Calculated properties

| Crystal | Symmetry | System | Method | Remark | Result | measured |
|---|---|---|---|---|---|---|
| gas-phase DI process e⁻ + IrCl(OH) → 2e⁻ + IrCl⁺ + OH | - | - | B2GP-PLYP-D3(BJ)//ωB97X-D3(BJ) | not checked against measurements | thermochemical threshold at 0 K 12.89 eV | - |
| SiF* dissociation to F* and Si* on the Si-terminated (112) surface of tetragonal WSi2 | - | - | rev-vdW-DF2 | this method missed its lab check; the surface itself rearranges | Ea from the adsorbed reactant 0.69 eV | - |
| amorphous In-Ga-Zn oxide (In:Ga:Zn = 4:1:1) | - | O vacancy (charge +1) | r2SCAN meta-GGA | not checked against measurements; a learned potential made the glass; such forms are almost never the stable ones; most sites may ionize in a larger cell | average overall EPR linewidth (standard deviation) from In, Ga and H hyperfine interactions for 11 sites 249.6 mT; minimum standard deviation of the full EPR spectrum due to In, Ga and H hyperfine coupling among 11 sites 69.5 mT; SD of the complete ESR hyperfine pattern from In, Ga and H (maximum of 11 sites) 637.1 mT; 1σ spread of ΔB_rms for the full ESR pattern from In, Ga and H hyperfine splittings (11 sites) 156.3 mT | - |
| midway position of the rigid shift by 1/6[11-2] across (111) in a random face-centred cubic Au0.917Pd0.083 alloy | - | neglecting segregation | PBEsol on r2SCAN geometries | not checked against measurements | γ_GSF 112 mJ/m² | - |
| amorphous InZnO_x (In/Zn = 1/3) | - | Zn atom (neighbours O at 1.98, 1.98 and 2.06 Å; H at 1.64 Å; nearest metal Zn at 2.88 Å; 1.64 Å from the defect) at an O vacancy holding two H (charge 0; as two H on metals; the missing O was bonded to 1 In and 3 Zn; nearest metals Zn at 2.1 Å, Zn at 2.1 Å, Zn at 2.3 Å, In at 2.3 Å and Zn at 3.2 Å) | r2SCAN meta-GGA | such values missed their lab check; a learned potential made the glass | nuclear quadrupole coupling constant C_Q of ⁶⁷Zn 19.6 MHz; η (EFG) 0.58 | - |
| c-AsB | - | N_{i} defect, [defect] = 1×10²⁰ cm⁻³, q = -1, ignoring scattering from mobile carriers | HSE06 (partly with r2SCAN force constants) + T-matrix and Boltzmann transport | the same calculation in r2SCAN missed its lab check on dopants that give free carriers; from a small supercell, whose images affect the defect strongly; rough, as an atom is too loosely held to be harmonic; rough, as it relaxed to another structure than r2SCAN's; that move may be an artifact of one k-point; rough, as its distortion may be an artifact of one k-point | κ_lat(200 K) 273 W/m·K; κ_lat(400 K) 176 W/m·K; κ_lat(600 K) 141 W/m·K | - |
| gallium nitride GaN | - | V_{Ga}-As_{N} associate, charge -2, spin 1/2, about Cs symmetry, nucleus: As with 3 Ga at 2.36 to 2.37 Å, part of the defect and with the most spin | HSE06 hybrid DFT | the isotropic part lacks core polarization; in a test radical the isotropic part was over 25% off the all-electron value | isotropic part of the ⁷⁵As hyperfine interaction 1984 MHz; b(⁷⁵As) (anisotropic hf term, A∥ = a + 2b) 107 MHz | - |
| amorphous SiO2 with 4.1 OH per nm² | - | reaction O-[C8H11O2Si]* + MoCl5 → O-MoCl4* + [C8H11O2Si]Cl at a full inhibitor layer of trimethoxy(phenyl)silane (bound by SiPh(OMe)3 + H* → SiC8H11O2* + CH4O; 2.1 per nm²), less one molecule per cell,, 1.45 nm² cell, gas at 10 Pa | transition-state theory on HSE06-D3(BJ)//r2SCAN+rVV10 | not checked against measurements; one patch of a glass that a learned potential made; the reference layer relaxed to a lower form; the slab has a lower form; with estimated vibrations | log10[k(400 °C)/s⁻¹] for the adsorbed precursor state reacting -7.1 | - |
| amorphous 1:1:2 indium-gallium-zinc oxide | - | O atom (bonded to 1 In, 1 Ga and 2 Zn at 1.87 to 2.17 Å), defect-free quenched configuration #2 | LAK on r2SCAN geometries | such values missed their lab check; a learned potential made the glass; the sign means little, as η is near 1 | ¹⁷O QCC (C_Q) 1.93 MHz | - |
| formation of [AuBr(H2O)3]²⁺ from [Au(H2O)4]³⁺ and Br⁻ in aqueous solution with release of H2O | - | - | ωB97M-V/SMD//B3LYP-D4 with no outer waters | this method missed its lab check; the method's mean absolute error on like measurements is 8.1 log units | decadic logarithm of the complexation constant at 25 °C 26.8; ΔrG⦵(25 °C) -152.8 kJ/mol | - |
| free-standing (110) slab of cubic (Fm-3m) ZrO2 with 7 cation layers | - | both faces clean, not allowed to lower its symmetry | r2SCAN+rVV10 | not checked against measurements; keeps its phase only while its symmetry is held | cation interlayer distance d_1,2, counted from the surface and averaged over the two sides of the slab 1.398 Å; cation interlayer distance d_2,3, counted from the surface and averaged over the two sides of the slab 2.035 Å; cation interlayer distance d_3,4, counted from the surface and averaged over the two sides of the slab 1.739 Å | - |
| H3O⁺-assisted Si–N scission of Si(NHSiH3)(OSiH3)(OH)-NHSiH3 (SiON cluster model) by HF in water | - | extra explicit H2O: 3, etchant: 1 mol/L, preassociated, mechanism: associative | PBE0-D3(BJ)/SMD//B3LYP-D4 | this method missed its lab check; no saddle was found, so a constrained structure stands in for it | ΔG(TS3, Si–N cleavage) vs. separated reactants at 25 °C -1.5 kJ/mol | - |
| cobalt acetylacetonate, Co(acac)3, on clean Cu(111) | - | associative (non-dissociative) adsorption at 0.67 nm⁻² | r2SCAN+rVV10 | partly dissociated, with a bond stretched by over 18% | Bader charge on the adsorbate (net, positive for electron loss) -0.76 e; Δφ upon adsorption -1.42 eV; adsorbate spin magnetic moment from Hirshfeld partitioning (absolute value) 0.66 Bohr magnetons | - |
| Si | - | Bi_{Si}-Al_{Si} associate, charge 0, atom: Bi with 3 Si at 2.61 Å and 1 Al at 2.66 Å, part of the defect | HSE06 ΔSCF on r2SCAN geometries | such values missed their lab check, which had only other elements; one k-point can split like atoms by about 0.3 eV; the frozen core may make Bi's shifts too large | Bi 4f BE shift referenced to the bismuth-on-silicon defect with charge +1 -0.62 eV | - |
| polar orthorhombic (Pca21) Hf0.5Zr0.5O2 with V on 12.5% of the cation sites and N on 6.25% of the anion sites | - | stress-free, one quasi-random Hf14Zr14V4O60N4 cell, single domain, axis 1 the long one and 3 along the polarization as counted from fluorite | r2SCAN+rVV10 | - | clamped-ion piezoelectric stress constant e33 0.53 C/m2; e33, ionic part -2.57 C/m2; unrelaxed-ion elastic constant C33 444 GPa | - |
| RuSi(110) surface process RuCl4* + SiH3* → RuCl3* + SiH3Cl* (CsCl-type crystal, terminated by Ru and Si atoms) | - | - | harmonic transition-state theory on r2SCAN+rVV10//rev-vdW-DF2 | the same calculation in rev-vdW-DF2 missed its lab check on barriers; the saddle is only one stage's, and another may be higher; DFT didn't follow the whole path | log10 of the forward rate constant in s⁻¹ at 200 °C, per site at unit coverages 7.7; log10 of the forward rate constant in s⁻¹ at 300 °C, per site at unit coverages 8.6; log10 of the forward rate constant in s⁻¹ at 400 °C, per site at unit coverages 9.3; lg(k_rev/s⁻¹) at 300 °C, site-normalised, unit coverages 5.2 | - |
| reaction Cu(P(CH3)3)(acac)(g) + 3/2 [AlCl3]2(g) + 7/2 H2(g) → CuAl2(s) + Al(acac)Cl2(g) + P(CH3)3(g) + 7 HCl(g) | - | acac: acetylacetonate | ωB97M-V with measured sublimation enthalpies and rev-vdW-DF2's formation energy of the solid | this method missed its lab check | 298 K reaction enthalpy 6.21 eV | - |
| Pca2_1 HfO2:(Al,Sc) with 6.25% Al and 6.25% Sc on the cation sublattice and 3.12% charge-compensating V_O on the O sublattice | - | zero pressure, single Hf28Al2Sc2O62 SQS realization, uniform (no nucleation or domain walls) switching through the tetragonal phase | r2SCAN meta-GGA | not checked against measurements; the tetragonal structure is distorted | ferroelectric switching energy barrier 37.2 meV per formula unit; ΔE(reversed − initial), same dopant site occupancy -6.1 meV per formula unit; spontaneous polarization Ps (half the switched charge along c) 40.3 μC/cm2 | - |
| gaseous ZnMe2(thf) | - | name: dimethyl(tetrahydrofuran)zinc | binary-encounter-Bethe (BEB) theory on Hartree-Fock orbitals with an ωB97M-V threshold | not checked against measurements | electron-impact TICS at 10 eV 0.215 Å²; electron-impact TICS at 12 eV 0.702 Å²; electron-impact TICS at 15 eV 2.29 Å²; electron-impact TICS at 20 eV 6.34 Å²; electron-impact TICS at 30 eV 12.7 Å²; electron-impact TICS at 50 eV 18.4 Å² | - |
| diamond-cubic Ge | Fd-3m | Se on Ge's site, neutral | HSE06 (partly with r2SCAN force constants) + T-matrix and Boltzmann transport | the same calculation in r2SCAN missed its lab check; rough, as its electronic state depends on the k-points; the force constants are rough | lattice thermal conductivity at 300 K for a defect concentration of 1 × 10¹⁷ cm⁻³ 66.4 W/m·K; lattice thermal conductivity at 300 K for a defect concentration of 1 × 10¹⁸ cm⁻³ 65.6 W/m·K; κ_lat(300 K) at a defect concentration of 1×10¹⁹ cm⁻³ 59.4 W/m·K; lattice thermal conductivity at 300 K for a defect concentration of 1 × 10²⁰ cm⁻³ 37.8 W/m·K; lattice part of the thermal conductivity at 300 K with 1 × 10²¹ defects per cm³ 14.1 W/m·K | - |
| amorphous WO3 with 4.1 OH per nm² (a model of tungsten's native oxide) versus methylated amorphous SiO2 (a model of SiOCH), with 2.8 Si-CH3 and 1.4 OH per nm² | - | initial uptake of bis(ethylcyclopentadienyl)ruthenium after the inhibitor trimethoxy(propyl)silane (100 Pa; a full layer wherever it stays), precursor pressure of 10 Pa | transition-state theory on HSE06-D3(BJ)//r2SCAN+rVV10 (no better than guessing on published processes) | r2SCAN+rVV10 missed its lab check on sticking probabilities; first steps on ideal surfaces, not a film's selectivity; one patch of a glass that a learned potential made; the slab may have a lower form; this approach missed its lab check on selectivity; uptake on SiOCH may be too high; uptake on oxidised W is rough | log10 of the uptake rate on oxidised W over that on SiOCH at 250 °C -10.3; log10 of the uptake rate on oxidised W over that on SiOCH at 350 °C -9.4 | - |
| gas-phase dissociative electron attachment e⁻ + InMeI2 → InMeI⁻ + I | - | - | r2SCAN-D4//ωB97X-D3(BJ) | not checked against measurements | thermochemical threshold at 0 K 0.66 eV | - |
| rock-salt ZrN | Fm-3m | - | r2SCAN meta-GGA | not checked against measurements; the phonons aren't converged | electron-phonon interaction constant lambda 0.843; transport e-ph coupling strength λtr 1.14; Allen-Dynes logarithmic average phonon frequency 29.2 meV | electron–phonon coupling constant 0.6266 (by McMillan's formula) |
| the reaction Ni(CH2CHCH)(Cp)* → Ni(Cp)* + CH2CHCH* on Ni/Si-terminated NiSi(111) | - | - | rev-vdW-DF2 | this method missed its lab check | Ea from the adsorbed reactant 0.50 eV | - |
| otherwise hydrogen-terminated Si(001) 2x1 surface with rebonded SB-type steps | - | reaction PH3(g) → PH2* + H* (dissociative adsorption; PH2 goes to the Si atom and H to the Ge atom) at two neighbouring rebonded atoms at a step's foot (bare Si and bare Ge), 4.73 nm² surface cell | r2SCAN+rVV10 | - | interatomic distance of the newly created P-Si bond in the reaction product 2.27 Å; interatomic distance of the newly created H-Ge bond in the reaction product 1.54 Å | - |
| Ru(0001)-(2×2) with 0.25 ML of O in hcp sites | - | I atom (bonded to Ti, and to Ru of the surface) of intact adsorbed TiI4, surface concentration Γ = 0.99 nm⁻² | r2SCAN on r2SCAN+rVV10 geometries | partly dissociated, with a bond stretched by over 18%; at best metastable, as a reacted form is lower; a bond of the surface opens | Bader charge on I in the ground state -0.32 e; Bader charge of I with the core hole (hole charge included) 0.05 e; increase in the adsorbate's Bader electron population with the core hole (an overestimate of the charge transfer) 0.76 | - |
| orthorhombic N2OSi2 | Cmc21 | V_{Si}-V_{N} associate, ground-state structure at each charge state q | HSE06 hybrid DFT | not checked against measurements | relaxation volume ΔV_rel of the 0 charge state -16.9 Å^3 | - |
| tetragonal beryllium boride Be4B | P4/nmm | r2SCAN-optimized geometry | LAK + Boltzmann transport with a constant relaxation time | the same calculation in r2SCAN missed its lab check on Hall coefficients for a constant mean free path; so anisotropic that a polycrystal's value can lie far from the mean | ordinary Hall coefficient for B ∥ a and ωcτ ≪ 1 at 295 K (RH < 0 for electrons) 0.605 ×10⁻¹⁰ m³/C; initial slope dρ_H/dB of the ordinary Hall resistivity at 295 K for B ∥ c (negative if electron-like) -1.05 ×10⁻¹⁰ m³/C; low-field ordinary Hall constant at 295 K, averaged over field directions (positive if hole-like) 0.053 ×10⁻¹⁰ m³/C | - |
| the aqueous equilibrium [Ru(H2O)6]³⁺ + N2H4 ⇌ [Ru(N2H4)(H2O)5]³⁺ + H2O | - | ligand, in any protonation state: hydrazine | r2SCAN-D4/SMD//B3LYP-D4 with 12 explicit outer waters | the same calculation in ωB97M-V/SMD missed its lab check; the method's mean absolute error on like measurements is 1.9 log units | decadic logarithm of the complexation constant at 25 °C 8.1 | - |
| amorphous In-Ga-Zn oxide (In:Ga:Zn = 2:1:3) | - | O atom (bonded to 1 In and 3 Zn; 3.24 Å from the defect) at interstitial H (charge -1; as H on metal; nearest metals In at 1.8 Å, In at 2.5 Å, In at 2.9 Å, In at 3.2 Å and Zn at 3.3 Å) | r2SCAN meta-GGA | such values missed their lab check; a learned potential made the glass; usually not the lowest form at this charge | ¹⁷O QCC (C_Q) -2.15 MHz; η (EFG) 0.41 | - |
| low-density non-crystalline InGaZnO4 (mass density 5.53 g/cm³) | - | In atom (bonded to 5 O; 2.66 Å from the defect) at interstitial H (charge +1; as a hydroxyl; nearest metals Ga at 2.5 Å, In at 2.7 Å, In at 2.7 Å, In at 2.8 Å and Zn at 3.1 Å) | r2SCAN meta-GGA | such values missed their lab check, which had only other elements; a learned potential made the glass | ¹¹⁵In NQCC (C_Q) 98 MHz; η (EFG) 0.82 | - |
| boron replacing one host atom in the outermost plane of the iridium (111) surface | - | B shifts off the site during geometry optimization | rev-vdW-DF2 | - | B height above the topmost atoms of the clean surface -0.50 Å; off-centre displacement of the boron atom 1.10 Å; minimum B–Ir interatomic distance 2.10 Å; atoms-in-molecules (AIM) charge of boron 0.29 e; largest host-lattice atomic displacement u_max 0.10 Å | - |